Calculated properties

[PBE] F4 Gd1 Li1 in I4_1/a, #88: mean atomic volume = 12.8 Å³/atom
[HSEsol] Ir: mean atomic volume = 13.7 Å³/atom [experiment: volume 14.15 Å³/atom (diffraction)]
[revPBE] orthorhombic CaZrO3 in Pnma, #62: mean atomic volume = 13.4 Å³/atom [experiment: volume 12.87 Å³/atom (diffraction)]
[OFR2] marcasite-type OsP2 in Pnnm, #58: mean atomic volume = 14.7 Å³/atom [experiment: volume 14.45 Å³/atom (120 K, diffraction)]
[optB86b-vdW] O3 Sc1 Sm1 in Pnma, #62: mean atomic volume = 12.7 Å³/atom [experiment: volume 12.70 Å³/atom (diffraction)]
[LAK] Ag2 Y1 in I4/mmm, #139: mean atomic volume = 23.0 Å³/atom
[PBE] KAl3(SO4)2(OH)6 in R-3m: mean atomic volume = 9.8 Å³/atom [experiment: volume 9.32 Å³/atom (diffraction)]
[PBEsol] BaMnO3 in P63mc: mean atomic volume = 13.1 Å³/atom [experiment: BaMnO3 (P63/mmc): volume 13.03 Å³/atom (diffraction)]